In the lab, PbSnO3 (Fd-3m) shows a band gap of 2.8 eV (powder, UV-vis diffuse reflectance). cubic perovskite PbSnO3 [Pm-3m] was studied in MS2, where its calculated direct band gap equals 2.641 eV.

rhombohedral MgZn4S4Se [R3m] was studied in LDA, where its electron effective mass m* equals 0.17 m₀.